DFT results

crystal	symmetry	system	functional	result	experiment
tetragonal LiYF$_4$	-	-	r²SCAN	V/N 11.9 A^3/atom	volume = 11.93 Å³/atom (diffraction)
Pd$_6$TeO$_8$	Fm-3m	-	r2SCAN+rVV10	magnetic moment 0.00 μB per atom	-
Li5MgZnAs3	P3m1	bands: hse06, direction: fastest, kelvin: 300, field: 100, length: 50	ensemble Monte Carlo (on r2SCAN's valleys corrected by HSE06)	peak drift velocity v$_p$ of electrons 1.69 10⁷ cm/s; electric field to reach 90% of the maximum electron drift velocity 27 kV/cm; percentage fall in electron velocity from its maximum on doubling the field 19 %; electron drift velocity at 100 kV/cm 1.26 10⁷ cm/s; average energy per electron in an electric field of 100 kV/cm 0.370 eV; transient electron drift velocity averaged over the initial 50 nm at 100 kV/cm 2.41 10⁷ cm/s	-
ordered BeSe$_{0.5}$S$_{0.5}$	I-42d	-	r²SCAN	V/N 15.8 A^3/atom	-